{"formula": "PtNi3Si4", "sg": "Pm", "case": "uniaxial strain ε = +3% along [010]", "xc": "DFT-r2SCAN", "calculated VBM–CBM gap [eV]": 0.00}
{"formula": "GaAl3N4", "sg": "Pm", "case": "+2.4% shear strain between [100] and [010]", "experimental value": "Al0.75Ga0.25N (alloy, wurtzite, P63mc): band gap 5.25 eV (film, 300 K, deep-UV photoluminescence)", "xc": "SCAN", "calculated VBM–CBM gap [eV]": 4.03}